- ordered Sc0.5Al0.5N (space group #123), (110) face, film 4.3 angstroms in thickness: GGA-PBEsol electron affinity 2.57 eV
- Li2AgSb (space group Cmcm), (100) surface, 8.1 Å film: revPBE+D3(BJ) electron affinity 2.85 eV
- SrFI, sheet: GGA-PBEsol electron affinity 2.20 eV
- HfTe2, ultrathin sheet: HSE electron affinity 4.63 eV
- GaAlNAs (space group #156), (11-20) face, film 5.3 angstroms in thickness: DFT-LDA electron affinity 4.28 eV
- 2H-WSSe (space group P63mc), sheet, 1 layer: r²SCAN (remark: doubtful) electron affinity 3.44 eV
- BiSbTe3, V_Te× defect (next to 2 Bi and 1 Sb) in a sheet, 20-site supercell: GGA-PBEsol (remark: doubtful) electron affinity 4.34 eV
- Hg2ZnTeS2 (space group #44), (100) face, film 6.4 angstroms in thickness: GGA-PBE electron affinity 4.39 eV
- zinc-blende GaP, (110) face, film 7.7 angstroms in thickness: GGA-PBEsol electron affinity 4.24 eV; vs lab value: electron affinity = 3.74 eV ((110) face, photoemission ionisation energy less the band gap)
- chalcopyrite MgSnP2, (110) face, film 4.2 angstroms in thickness: HSE06@PBE electron affinity 3.91 eV
- YVO4 (space group I41/amd), (110) surface, 10.1 Å film: GGA-PBEsol electron affinity 4.83 eV
- AgSbTe2 (space group R-3m), (11-20) surface, 8.7 Å film: r²SCAN electron affinity 3.97 eV
- ordered Ba0.5Sr0.5Cl2 (space group #123), (101) face, film 16.3 angstroms in thickness: GGA-PBE electron affinity 1.89 eV
- beta-Si3N4 (space group P63/m), (0001) surface, 7.3 Å film: DFT-LDA electron affinity 4.19 eV; vs lab value: Si3N4 (amorphous): electron affinity = 2.1 eV
- NaSi2N3 (space group #36), (110) face, film 9.5 angstroms in thickness: HSE06@PBE electron affinity 1.08 eV
- CsLiS (space group P63/mmc), (11-20) surface, 6.4 Å film: GGA-PBEsol electron affinity 1.83 eV